Computed values

## ordered Ge0.25Si0.75O2 [C2/m, #12], +2% uniaxial strain parallel to [001]
rigid-ion Morse (force field) results
volume: 9 A^3/atom

## TaInS2 [P-6m2, #187]
PET-OMAD-S (machine-learned potential) results
volume: 20 A^3/atom

## B1 RbCl
r²SCAN results
volume: 36 A^3/atom
measured: volume 35.60 Å³/atom (diffraction)

## Ge2SSe [R-3m]
PBEsol results
volume: 20 A^3/atom

## In2Si2O7 [Fd-3m], at 6 GPa
PBEsol results
volume: 9 A^3/atom
measured: In2Si2O7 (C2/m) at ambient pressure: volume 11.89 Å³/atom (300 K, diffraction)

## Sr2RuNbO6 [P4/mmm], at 1.5 GPa
PBEsol results
volume: 12 A^3/atom

## MoCo2 [Fd-3m, #227], +1.5% uniaxial strain parallel to [001]
MACE-MPA-0 (machine-learned potential) results
volume: 12 A^3/atom

## HfVO4 [P-4m2, #115]
r²SCAN results
volume: 10 A^3/atom

## WMo2 [P-3m1, #164], +1.2% uniaxial strain parallel to [0001]
PBEsol results
volume: 16 A^3/atom

## CdPbSSe [R3m, #160]
PET-OMat-S (machine-learned potential) results
volume: 33 A^3/atom

## Sr5Co2V3O14 [P-3m1]
PBE+U results
volume: 14 A^3/atom

## Cu2SiP2 [Pmmm, #47], 10 GPa
MACE-MPA-0 (machine-learned potential) results
remark: doubtful: it relaxed to a cell whose proportions differ from the given one's by over 8%
volume: 14 A^3/atom

## TaSiC2 [Pm, #6], (001) plane strained biaxially by -1%
LDA results
volume: 12 A^3/atom

## NbP [Fm-3m, #225]
PBEsol results
volume: 16 A^3/atom

## SnSi7C8 [Cm], +0.5% biaxial strain in the (001) plane
PBEsol results
volume: 11 A^3/atom

## LiAu2Sb2 [I4/mmm], at 2 GPa
r²SCAN results
remark: doubtful: it relaxed to a cell whose proportions differ from the given one's by over 8%
volume: 24 A^3/atom

## Pt3S2Se4 [Cm]
LDA results
volume: 18 A^3/atom

## Cd4Hg2SeS5 [P3m1, #156]
PBEsol results
volume: 25 A^3/atom

## cubic perovskite NaNbO3
SevenNet-0 (machine-learned potential) results
volume: 13 A^3/atom
measured: volume 12.24 Å³/atom (diffraction)

## TaNbP2 [Imm2]
revPBE results
volume: 16 A^3/atom

## TaNbC [P3m1, #156], (10-10) plane strained biaxially by +1.5%
r²SCAN results
volume: 14 A^3/atom

## diamond-cubic Ge [Fd-3m, #227]
PBEsol results
volume: 23 A^3/atom
measured: volume 22.63 Å³/atom (diffraction)

## bcc Nb, (001) plane strained biaxially by -1.5%
PBE results
volume: 18 A^3/atom
measured: unstrained Nb (Im-3m): volume 18.56 Å³/atom (diffraction)

## Na2Li3MnO4 [Aea2]
PBE+U results
volume: 12 A^3/atom